Simulation summary

Formula  Symmetry  System  Theory  Remark  Result  experiment
SrBa2YTe4  P2/m  constrained to the SrCa2YTe4 lattice  DFT-r2SCAN  -  bulk modulus 71 GPa  -
PtPd2Al  P4/mmm  constrained to the PtPd2In lattice  DFT-HSE06  -  theoretical band gap 0.00 eV  -
Ba2LaRuO6  R-3  -1.6% axial strain in the [1-100] direction  DFT-r2SCAN  -  magnetic moment 0.30 μB/atom  -
Au6In5Bi  R32  +3% uniaxial strain along [1-100]  DFT (LDA)  -  density of states within about 0.4 eV of the Fermi level 0.372 states/eV per atom  -
perovskite MgGeO3  Pnma  -  r2SCAN+D3(BJ)  -  electron effective mass 0.41 m_e  -
MgAu2Ga  Fm-3m  -  DFT-r2SCAN  doubtful  mean Fermi velocity 11.98 10⁵ m/s  -
MgHgZnTe3  Imm2  [010], [001] shear strain component = +1.8%  vdW-DF-C09  -  theoretical band gap 0.79 eV  -
BaCrF6  Fm-3m  -  DFT (LDA)  doubtful: it includes the strain energy of another functional's geometry  formation energy -3.16 eV/atom  -
UAs  Pm-3m  -  DFT-PBEsol  -  volume 20.5 Å³/atom  UAs (Fm-3m): volume = 23.96 Å³/atom (diffraction)
Pb3MgSe4  R-3m  +1.5% uniaxial strain along [1-100]  r2SCANh  -  theoretical band gap 0.99 eV  -
TiMnFePt  Pmmm  +2.4% axial strain in the [001] direction  DFT-PBEsol  -  longest distance from Fe to its first shell of neighbours 2.826 Å; mean transverse strain -0.806 %  -
TaNbW2  Pmmm  -  SevenNet-0 (machine-learned potential)  -  bulk modulus 252 GPa  -
KCdCO3Cl  P-6m2  -  SevenNet-l3i5+D3(BJ) (machine-learned potential)  -  formation energy -1.56 eV/atom  -
Te2SeSO8  Cm  -  DFT-r2SCAN  -  shortest distance from O to its first shell of neighbours 1.515 Å; longest distance from O to its first shell of neighbours 2.057 Å  -
Li2MgSiS4  I-4  +1% (001) biaxial strain  PET-MAD-S 1.6 (machine-learned potential)  -  energy relative to the unstrained cell 0.494 meV/atom; mean in-plane stress, positive in tension 0.384 GPa  -
Ag2Cr2SnS6  C2  -  MACE-MPA-0 (machine-learned potential)  -  formation energy -0.46 eV/atom  -
Ca2Ga2O5  Ima2  -2% (001) biaxial strain  PET-OMat-S (machine-learned potential)  -  volume 12.2 Å³/atom  -
Ba2Pd2TeSeO12  C2  -  DFT (LDA)  -  hole mass (harmonic mean over directions) 3.186 m_e  -
PtF2  Pa-3  -  DFT-r2SCAN  -  density 9.888 g/cm³; mean distance to the nearest neighbour 2.201 Å; lattice constant a 5.390 Å; mean distance from the Pt site to its 6 nearest neighbours 2.201 Å  -
BaCaTi2O6  Pmm2  -  DFT-PBEsol  -  volume 12.1 Å³/atom  -
In2HfC  P63/mmc  -  PET-OMAD-S (machine-learned potential)  doubtful: it relaxed to a cell whose proportions differ from the given one's by over 8%  lowest optical phonon at the zone centre (negative if imaginary) 54.14 cm⁻¹  -
Ca5Pb4Al  P4/mmm  -  DFT-r2SCAN  doubtful: the k-mesh, or the interpolation on it, may be too coarse  lattice constant a 3.734 Å; lattice constant c 20.74 Å  -
Ba3Sr2CdO6  C2  -  MACE-MPA-0+D3(BJ) (machine-learned potential)  -  formation energy -2.52 eV/atom  -
SrTiV2O8  P-3m1  -  DFT-PBEsol  -  theoretical smallest direct gap 2.268 eV  -
TiCu6Al  Pmm2  -  EAM (force field)  doubtful: it relaxed to a cell whose proportions differ from the given one's by over 8%  volume 13.4 Å³/atom  -
IrHgSe4  P2/m  -  DFT-PBEsol  -  bulk modulus 50 GPa  -
MnCo2Ni  I-4m2  -  SevenNet-l3i5 (machine-learned potential)  -  volume 11.0 Å³/atom  -
FeCo6Ga3  P21/m  +3% axial strain in the [100] direction  DFT-PBEsol  -  lattice constant a 7.128 Å; lattice constant b 3.920 Å; lattice constant c 8.392 Å; density 9.067 g/cm³; mean distance to the nearest neighbour 2.412 Å; shortest distance from Ga to its first shell of neighbours 2.408 Å  -
AlAu3O6  C2/m  -  DFT-HSE06  -  theoretical band gap 2.37 eV  -
CI4  Fdd2  -  PBEsol+D3  -  volume 36.0 Å³/atom  -
Mg8SeTe7  Pmm2  +3% axial strain in the [010] direction  DFT-HSE06  -  theoretical smallest direct gap 2.961 eV; hole mass (harmonic mean over directions) 0.457 m_e; energy relative to the unstrained cell 3.387 meV/atom; uniaxial stress, positive in tension 1.098 GPa  -
GeSiO4  Cm  Cm order with 50% unlike pairs  DFT-r2SCAN  -  formation energy -2.38 eV/atom  -